Calculated properties

[PET-MAD-S 1.6 (machine-learned potential)] ordered SnS0.2Te0.8 (space group I4/mmm, tetragonal), P = 1.5 GPa: volume = 30.0 Å^3/atom
[PET-OMat-S (machine-learned potential)] K4CuCrS4 (space group I222, orthorhombic), under biaxial strain of +1% in the (001) plane: volume = 26.7 Å^3/atom
[r2SCAN] HfTiO4 (space group P-4m2), at 12 GPa (remark: doubtful): CBM effective mass = 1.11 m_0
[r2SCAN] Cs4V5O12 (space group P-3m1): max. atomic spin moment m_s = 2.460 Bohr magnetons
[r2SCAN+rVV10] ZrPt2Se6 (space group P-3m1, trigonal), under biaxial strain of +2.4% in the (0001) plane: near-Fermi-level density of states (DOS, window half-width ≈ 0.2 eV) = 0.144 states/eV per atom
[PBEsol] BeGeSb2 (space group P3m1, trigonal): crystallographic density D_x = 5.399 g/cm³, mean NN distance = 2.492 Å, lattice constant a = 4.118 Å, cell parameter along the c axis = 6.809 Å, avg. NN distance at the Sb site (4 neighbors) = 2.551 Å
[EAM (force field)] WMo (space group Cmme), +1.6% biaxial strain in the (001) plane: min. optical phonon freq. at Γ (imag. as negative) = 105.5 cm⁻¹
[r2SCAN] BiSb (space group Fm-3m, cubic): theoretical band gap E_g = 0.00 eV
[PET-OMat-S (machine-learned potential)] CoNiAl (space group Cm, monoclinic), under biaxial strain of -1% in the (001) plane: elastic strain energy = 1.867 meV atom⁻¹, mean biaxial stress (tension positive) = -2.646 GPa
[PW91] Sc2AlN3 (space group P-3m1, trigonal): theoretical band gap E_g = 0.43 eV
[GW (G0W0@LDA)] ZnO: theoretical band gap E_g = 2.38 eV; vs lab value: band gap = 3.35 eV (hexagonal)
[PBE+D3(BJ)] CuAlI3Br (space group Cm, monoclinic), P = 0.5 GPa: volume = 28.6 Å^3/atom
[PBEsol] Ga3AlO6 (space group Cm), +2% uniaxial strain along [010]: maximum first-shell Al–neighbour separation r_max = 2.047 Å, average Poisson strain = -0.502 %
[PBEsol] InBi (space group P63/mmc) (remark: doubtful): near-Fermi-level density of states (DOS, window half-width ≈ 0.2 eV) = 0.611 states/eV per atom
[PBEsol] WC-type ZrS (remark: doubtful): near-Fermi-level density of states (DOS, window half-width ≈ 0.2 eV) = 0.121 states/eV per atom
[PET-OMat-S (machine-learned potential)] Ga7P4As3 (space group R3m, rhombohedral): heat of formation = -0.37 eV per atom
[SevenNet-0 (machine-learned potential)] In2O3 (space group Pnma, orthorhombic): volume = 12.9 Å^3/atom; vs lab value: In2O3 (R-3c): volume = 12.61 Å³/atom (diffraction)
[LDA] cubic CaZrO3: CBM effective mass = 0.50 m_0
[RPBE+D3] CdNTe3 (space group C2/m, monoclinic): near-Fermi-level density of states (DOS, window half-width ≈ 0.2 eV) = 0.489 states/eV per atom
[PET-OMat-S (machine-learned potential)] YScN2 (space group P4/mmm, tetragonal), -3% strain applied along the [100] axis (remark: without LO-TO splitting): top zone-centre optical mode = 505 cm⁻¹
[r2SCAN] SnSi2 (space group I-4m2, tetragonal): volume = 24.6 Å^3/atom
[PBEsol] NbW4MoC6 (space group P-6m2, hexagonal): heat of formation = -0.23 eV per atom
[PBE] In2GaAlO6 (space group P-6m2, hexagonal): ε(0) = 11.9
[PBE] MnMoGe2 (space group P21), +1% biaxial strain in the (001) plane: maximum first-shell Ge–neighbour separation r_max = 3.154 Å, lattice strain perpendicular to the (001) planes = -0.656 %
[SevenNet-0 (machine-learned potential)] Fe13Sn3 (space group Pm-3m): heat of formation = 0.04 eV per atom
[PBE+U] Ca4RuMnO8 (space group P4/mmm): volume = 12.5 Å^3/atom
[r2SCAN+SOC] Hf3ZrTi4Si8 (space group Pm, monoclinic): theoretical band gap E_g = 0.00 eV
[MACE-MPA-0 (machine-learned potential)] Pb3SnZr2O9 (space group Cmmm) (remark: without LO-TO splitting): top zone-centre optical mode = 758 cm⁻¹
[PBE] AgCuAu2Sn2 (space group Immm, orthorhombic), -0.75% strain applied along the [001] axis: lattice constant a = 4.068 Å, length of lattice vector b = 4.288 Å, cell parameter along the c axis = 13.68 Å, crystallographic density D_x = 11.18 g/cm³, mean NN distance = 2.775 Å, distance from tin to the closest atom in its first coordination shell = 2.770 Å
[PBE+D3(BJ)] TaMo3S5Se3 (space group Pm), -0.75% uniaxial strain along [001]: maximum first-shell S–neighbour separation r_max = 2.438 Å, average Poisson strain = 0.038 %
[LDA] ZrNb (space group Cmmm, orthorhombic): near-Fermi-level density of states (DOS, window half-width ≈ 0.2 eV) = 1.679 states/eV per atom, average Fermi velocity = 4.363 10⁵ m/s
[SevenNet-l3i5 (machine-learned potential)] HfTaC2 (space group P4/mmm, tetragonal): G_H = 170.1 GPa, Young's modulus (Voigt–Reuss–Hill average) = 426.2 GPa, C11 = 504.9 GPa, C12 = 235.5 GPa, C13 = 126.3 GPa, C33 = 601.6 GPa; vs lab value: HfTaC2 (alloy, Fm-3m): Young's modulus = 523.8 GPa